First-principles data

According to PBE0, TiCaO3 (R3m, no. 160) has a calculated Eg (direct) of 5.254 eV. Experiment gives TiCaO3 (orthorhombic perovskite, Pnma) a smallest direct gap of 3.5 eV (Gamma-Gamma, approximate). At the DFT (PBE) level, GaN (16 GPa) shows a calculated Eg (direct) of 2.436 eV. Experimentally, GaN (wurtzite, P63mc) at ambient pressure has a band gap of 3.4 eV (optical). According to r2SCAN meta-GGA, C (Fd-3m, no. 227) has a calculated Eg (direct) of 5.845 eV. Measurements on it find a smallest direct gap of 7.3 eV (diamond, Γ25'v to Γ15c). At the rev-vdW-DF2 level, TiZrPb2O6 (I4mm, no. 107) (+2% equibiaxial strain in (100), other strain components zero) shows a calculated Eg (direct) of 2.526 eV. At the PBE0@PBE level, Al8AsP3Sb4 (R3m, no. 160) (3 GPa) shows a calculated Eg (direct) of 1.593 eV. According to HSE06@PBE, SnPbSTe (C2/m, no. 12) has a calculated Eg (direct) of 0.442 eV. At the PBE0@PBE level, MgBaNa2PNO8 (P3, no. 143) (+3.6% uniaxial strain parallel to [11-20]) shows a calculated Eg (direct) of 7.187 eV. According to PBE+D3(BJ), Ga6In2Se5S3 (P3m1, no. 156) has a calculated Eg (direct) of 0.766 eV. According to DFT-LDA, LiAgF2 (Pmn21) has a calculated Eg (direct) of 1.454 eV. At the HSE06@PBE level, CuAu-ordered Ga2PAs (under biaxial strain of +0.5% in the (001) plane) shows a calculated Eg (direct) of 1.518 eV. As measured, GaP0.5As0.5 (alloy, F-43m) has a smallest direct gap of 2.04 eV (polycrystal, 1e+17 carriers per cm³, 300 K, electroreflectance). According to GW (G₀W₀@PBE), Ca3AsI3 (Pm-3m, no. 221) has a calculated Eg (direct) of 2.451 eV. At the DFT (PBEsol) level, Al2GaInN4 (Pm, no. 6) shows a calculated Eg (direct) of 1.633 eV. At the rev-vdW-DF2 level, GeBi3SbS7 (P3m1, no. 156) shows a calculated Eg (direct) of 0.519 eV. According to r2SCAN meta-GGA, Ga4P3As (Amm2, no. 38) has a calculated Eg (direct) of 1.709 eV. At the HSE06@PBE level, NaZnHBr2 (Pmmm) (at 5 GPa) shows a calculated Eg (direct) of 3.441 eV. At the DFT (PBEsol) level, Ti2BiLiO6 (R3, no. 146) (+2% equibiaxial strain in (0001), other strain components zero) shows a calculated Eg (direct) of 2.877 eV. According to LDA (VWN), pyrite TiO2 (8 GPa) has a calculated Eg (direct) of 1.700 eV. As measured, TiO2 (anatase, I41/amd) at ambient pressure has a smallest direct gap of 3.98 eV (experiment quoted from earlier work). According to HSE06 hybrid DFT, TiGeO4 (Pmmm, no. 47) (-1% uniaxial strain parallel to [100]) has a calculated Eg (direct) of 3.027 eV. According to HSE06@PBE, Pb2Cs2Cl3Br3 (P4mm, no. 99) has a calculated Eg (direct) of 2.676 eV. Experimentally, CsPbBr1.5Cl1.5 (alloy, Pnma) has a band gap of 2.6 eV (diffuse reflectance). According to GW (G₀W₀@PBE), zinc-blende CdS (F-43m) (-1.5% biaxial strain in the (111) plane) has a calculated Eg (direct) of 1.783 eV. When unstrained CdS (sphalerite, F-43m) is measured, the band gap is 2.4 eV. At the vdW-DF-cx level, Hf2SrBaO6 (P4/mmm, no. 123) (under biaxial strain of +1.6% in the (001) plane) shows a calculated Eg (direct) of 3.714 eV. At the HSE06@PBE level, Al5GaN6 (R3, no. 146) shows a calculated Eg (direct) of 4.917 eV. At the PBE+D3(BJ) level, β-cristobalite SiO2 (Fd-3m, no. 227) (+3.6% uniaxial strain parallel to [001]) shows a calculated Eg (direct) of 5.310 eV. Experiment gives unstrained SiO2 (P42/mnm) an optical gap of 8.75 eV (single crystal, 290 K, optical absorption threshold). According to HSE06@PBE, Ruddlesden-Popper Sr2SnO4 (I4/mmm) (+1% biaxial strain in the (001) plane) has a calculated Eg (direct) of 4.798 eV. Experiment gives unstrained Sr2SnO4 (Cmce) an optical gap of 4.6 eV (roughly, at an unstated temperature, by optical absorption).